Calculations on the (010) surface of Al2Te3 (space group Cc) (6.3 Å film) with LAK yield an ionization energy of 5.37 eV.
With PBEsol, we obtain for the BaSbO2Cl (100) surface (space group Cmcm) (d_slab = 8.7 Å) an ionization energy of 5.78 eV.
Calculations on the Tl2PdHgCl6 (100) surface (space group C2/m) (d_slab = 10.3 Å) with PBEsol yield an ionization energy of 5.99 eV.
With LDA, we obtain for a freestanding sheet of ZrTeHI (space group R3m) (1L nanosheet) (remark: doubtful) an ionization energy of 4.62 eV.
With LDA, we obtain for the (001) surface of Na2TiO3 (space group C2/c) (10.0 Å film) an ionization energy of 5.36 eV.
Calculations on S substituting for Se in a sheet of HgTeSe2 (1 in 24) with HSE12 yield an ionization energy of 6.06 eV.
With HSE06, we obtain for the (010) surface of K2PdS2 (space group Cmc21) (22.9 Å film) an ionization energy of 3.78 eV.
Calculations on the Sn2Si5 (001) surface (space group C2/m) (9.2 Å layer with hydrogen surface passivation) with HISS yield an ionization energy of 5.16 eV.
With HISS, we obtain for the CoPS (010) surface (space group P2_1/c) (d_slab = 13.4 Å) an ionization energy of 5.53 eV.
Calculations on the (010) surface of CsNa2H3 (space group Immm) (9.5 Å film) with TPSS yield an ionization energy of 4.11 eV.
With PBEsol, we obtain for the LaBrI2 (010) surface (space group P2_1/m) (d_slab = 11.4 Å) an ionization energy of 5.87 eV.
Calculations on the (010) surface of Sc3Ga2N5 (space group Immm) (4.4 Å film) with HSE06 yield an ionization energy of 4.59 eV.
With PBEsol, we obtain for a freestanding sheet of Hf2S3Se an ionization energy of 6.00 eV.
With optB88-vdW, we obtain for the Sr2MgBi2 (110) surface (space group Cmc2_1) (d_slab = 9.4 Å) an ionization energy of 2.77 eV.
Measurements on GaS (P63/mmc) find an ionisation energy of 6.5 eV (ultraviolet photoemission in ultrahigh vacuum). With LDA, we obtain for a freestanding sheet of GaS (space group C2/m) (2L) an ionization energy of 6.02 eV.
With r2SCAN, we obtain for the SnPtO4 (110) surface (space group I4_1md) (d_slab = 4.6 Å) an ionization energy of 6.93 eV.
With PBEsol, we obtain for the (001) surface of Ca2BiF (space group P4/nmm) (8.8 Å film) an ionization energy of 3.15 eV.
Calculations on the ZrSnS4 (100) surface (space group P2_1) (d_slab = 18.7 Å) with r2SCAN yield an ionization energy of 6.76 eV.
With r2SCAN, we obtain for the CuTa2O6 (001) surface (space group P-1) (d_slab = 5.9 Å) (remark: not the ground state) an ionization energy of 5.49 eV.
Calculations on the (100) surface of GaMoO4F (space group P4/nmm) (6.8 Å film) with r2SCAN yield an ionization energy of 8.57 eV.
Calculations on the YScCSe (11-20) surface (space group P6_3mc) (d_slab = 9.0 Å) with SOGGA yield an ionization energy of 3.97 eV.
Calculations on the BeCN2 (100) surface (space group I-4m2) (d_slab = 11.8 Å) with PBEsol yield an ionization energy of 6.10 eV.
With PBEsol, we obtain for the In2TeS (110) surface (space group Pmn2_1) (d_slab = 15.6 Å) an ionization energy of 4.99 eV.
Calculations on the Sr4PbS5 (110) surface (space group I4/m) (d_slab = 6.7 Å) with BLYP yield an ionization energy of 3.51 eV.
With PBEsol, we obtain for the GeTe2 (001) surface (space group C2/c) (d_slab = 17.2 Å) an ionization energy of 5.04 eV.
Calculations on a freestanding sheet of CdSn2O2Br2 (space group C2/m) (3L) with HSE12s yield an ionization energy of 6.31 eV.
Calculations on the Ba2OsH6 (111) surface (space group Fm-3m) (d_slab = 9.2 Å) with vdW-DF2 yield an ionization energy of 2.36 eV.
With LDA, we obtain for a freestanding sheet of Sn4GeS5Se5 (remark: doubtful) an ionization energy of 6.49 eV.
Calculations on the RbAlPH (11-20) surface (space group P6_3mc) (d_slab = 9.9 Å) with LDA yield an ionization energy of 3.61 eV.
With r2SCAN+D4, we obtain for the (11-20) surface of Rb3OI (space group P63/mmc) (7.7 Å film) an ionization energy of 2.07 eV.
With HISS, we obtain for a freestanding sheet of Ca2CdI6 (space group C2/m) (1L nanosheet) an ionization energy of 7.62 eV.
With HISS+SOC, we obtain for a freestanding sheet of PbAt2 (space group P6_3mc) (2L) an ionization energy of 5.61 eV.